Compound & Space group & Case & measured & Theory & Computed direct gap E_g,dir [eV] \\
\hline
thortveitite-type calcium pyroarsenate & - & - & - & r²SCAN & 4.136 \\
cubic boron arsenide & F-43m, no. 216 & +1% biaxial strain in the (001) plane, other dimensions held & unstrained BAs (F-43m): smallest direct gap = 4.12 eV (298 K, ellipsometry) & HSE06@PBE & 3.929 \\
tetragonal Sr2ZrSnO6 & I4/m, no. 87 & - & - & GGA-PBE & 3.949 \\
ZrSiC2 & P63mc & - & - & r²SCAN & 1.142 \\
monoclinic K2Hg3Si2S8 & C2, no. 5 & on the lattice of K2Hg3Ge2S8 & - & r²SCAN+D3(BJ) & 2.476 \\
B1 strontium selenide & - & - & smallest direct gap = 4.47 eV (NaCl structure, 2 K, at X) & HSE06+D3(BJ) & 3.771 \\
orthorhombic Pb3SnZr2O9 & Cmmm, no. 65 & at 12 GPa & - & r²SCAN & 3.076 \\
cubic copper niobium selenide & P-43m, no. 215 & on the lattice of Cu3NbS4 & unstrained Cu3NbSe4 (P-43m): smallest direct gap = 2.45 eV (powder, optical absorption) & GGA-PBEsol & 1.653 \\